{"compound": "CuO6RuSr2", "space_group": "I4/m", "method": "r2SCAN meta-GGA", "mean atomic volume [Å^3/atom]": 11.9}
{"compound": "As2AuBaLiMg", "space_group": "C2/m", "method": "DFT (PBE)", "theoretical bandgap [eV]": 0.11}
{"compound": "ClLiSe2Zr", "space_group": "P-3m1", "method": "r²SCAN+rVV10", "ΔHf [eV per atom]": -1.75}
{"compound": "LiLa2AsO6", "space_group": "R-3", "method": "r2SCAN meta-GGA", "total magnetic moment per atom [μB/atom]": 0.00}
{"compound": "lithium manganese(III) oxide", "space_group": "P21/c", "method": "r²SCAN linear response", "magnon band width W_mag (linear-response method) [meV]": 120, "paramagnetic Curie temperature θp from linear-response theory [K]": 185, "spin-wave velocity (linear response) [km/s]": 14.0}
{"compound": "GeO4Pa", "space_group": "I41/amd", "method": "r2SCAN meta-GGA", "ΔHf [eV per atom]": -2.80}
{"compound": "BiKLi2", "space_group": "Pmmn", "method": "HSE06 hybrid DFT", "theoretical min. direct gap [eV]": 0.83}
{"compound": "silver nitrite", "space_group": "Imm2", "method": "HSE06 hybrid DFT", "theoretical min. direct gap [eV]": 3.26}
{"compound": "NiPdSi2", "space_group": "P4/nmm", "system": "no spin", "method": "r2SCAN meta-GGA", "theoretical bandgap [eV]": 0.00}
{"compound": "IrLiPbZr", "space_group": "F-43m", "method": "HSE06 hybrid DFT", "theoretical bandgap [eV]": 2.00}
{"compound": "FeMnNaO3", "space_group": "P3m1", "method": "r²SCAN+U", "mean atomic volume [Å^3/atom]": 10.9}
{"compound": "Sb2Te4Zn", "space_group": "Fd-3m", "method": "r2SCAN meta-GGA", "D_calc [g cm⁻³]": 5.82, "formation energy with respect to competing phases [meV/atom]": 93, "atomization energy per atom [eV per atom]": 2.39, "DOS(EF) [per eV per atom]": 0.03}
{"compound": "gallium niobate", "space_group": "C2/m", "method": "DFT (PBE)", "mean atomic volume [Å^3/atom]": 12.8, "lab value": "GaNbO4 (C2): volume = 12.59 Å³/atom (diffraction)"}
{"compound": "HgAuF4", "space_group": "P-1", "method": "HSE06 under pressure (with r²SCAN's cells and pressures)", "dE_g/d(ln V) (HSE06) [eV]": 2.31, "derivative of the minimum direct HSE06 bandgap with respect to ln V [eV]": 1.95}
{"compound": "LaIrTe", "space_group": "Pnma", "method": "r2SCAN meta-GGA", "D_calc [g cm⁻³]": 10.25, "atomization energy per atom [eV per atom]": 5.50, "DOS(EF) [per eV per atom]": 0.173}
{"compound": "Cs2O3S2Si2", "space_group": "Cmc21", "method": "an optimally tuned hybrid (PBE-based)", "optimally tuned short-range exact-exchange fraction [%]": 40.7, "second central moment of the Wannier function used in the tuning procedure [Å²]": 2.57}
{"compound": "BaFe2O4·H2O", "space_group": "Cm", "method": "r²SCAN+rVV10", "mean atomic volume [Å^3/atom]": 12.1}
{"compound": "Co2Ga6Li3Na", "space_group": "P6/mmm", "system": "no spin", "method": "r2SCAN meta-GGA", "ΔHf [eV per atom]": -0.15}
{"compound": "BiCuTeBr2", "space_group": "P-3m1", "method": "HSEsol", "theoretical bandgap [eV]": 2.17}
{"compound": "Br5Cu3Mg", "space_group": "P1", "method": "r²SCAN+rVV10", "mean atomic volume [Å^3/atom]": 24.6}
{"compound": "Ba2NSnSr", "space_group": "R-3m", "method": "r²SCAN+rVV10", "maximum magnetic moment on an individual atom [Bohr magnetons]": 0.48, "saturation magnetisation μ_0M_s [T]": 0.00, "magnitude of the spin polarization at the Fermi level [%]": 0.0, "energy by which FM order is favored over the best competing order [meV per magnetic atom]": -4}
{"compound": "Na3Li4Cu2Cl11", "space_group": "P-1", "method": "r2SCAN meta-GGA", "maximum magnetic moment on an individual atom [Bohr magnetons]": 0.58, "saturation magnetisation μ_0M_s [T]": 0.00, "energy by which FM order is favored over the best competing order [meV per magnetic atom]": -7.8}
{"compound": "BOsW", "space_group": "Pnma", "method": "DFT (PBE)", "ΔHf [eV per atom]": -0.21}
{"compound": "CCl6F2Ti", "space_group": "P-1", "method": "r²SCAN+rVV10", "D_calc [g cm⁻³]": 2.26, "formation energy with respect to competing phases [meV/atom]": 33, "atomization energy per atom [eV per atom]": 3.74}
{"compound": "CsLaTe3Zn", "space_group": "Cmcm", "method": "DFT (PBEsol)", "ΔHf [eV per atom]": -1.11}
{"compound": "Li4SiO4", "space_group": "C2", "method": "a learned potential, on a structure that the potential relaxed and DFT didn't", "volume of the MLFF-optimized structure without DFT optimization [Å^3/atom]": 8.98, "energy of formation ΔEf from a machine-learned interatomic potential at the geometry optimized with that potential rather than DFT [eV per atom]": -2.634, "machine-learned force field energy above the hull of competing phases (MLFF-optimised geometry, not optimised by DFT) [meV/atom]": 47, "lab value": "Li4SiO4 (P21/m): formation enthalpy = -543.2 kcal/mol (single crystal, 298 K)"}
{"compound": "Bi2Ca3Mn2Te2", "space_group": "R-3m", "method": "r2SCAN meta-GGA", "ΔHf [eV per atom]": -1.08}
{"compound": "CIPa", "space_group": "P4/nmm", "method": "HSE06 with spin-orbit coupling", "offset of the smallest direct gap above the band gap from the HSE06 hybrid functional with spin-orbit interaction [eV]": 0.09}
{"compound": "iron(II) iodide", "space_group": "P-3m1", "method": "HSE06 hybrid DFT", "theoretical min. direct gap [eV]": 2.33}
{"compound": "BiGeTaO6", "space_group": "P-1", "method": "r²SCAN+rVV10", "theoretical min. direct gap [eV]": 3.68}
{"compound": "Bi2Ge2Se2Te3", "space_group": "P-3m1", "method": "r²SCAN+D4", "total magnetic moment per atom [μB/atom]": 0.00}
{"compound": "As3KMn2Zn2", "space_group": "P4mm", "method": "HSE06 hybrid DFT", "theoretical min. direct gap [eV]": 1.05, "D_calc [g cm⁻³]": 4.58}